| formula | space group | system | measured | method | volume [Å³ per atom] |
|---|---|---|---|---|---|
| chalcopyrite copper gallium diselenide | I-42d, no. 122 | -0.5% uniaxial strain along [110] | unstrained CuGaSe2 (I-42d): volume = 21.76 Å³/atom (293 K, diffraction) | revPBE+D3(BJ) | 21 |
| tetragonal TaTiBa2O6 | P4/mmm, no. 123 | +2.4% uniaxial strain along [001] | - | revPBE | 14 |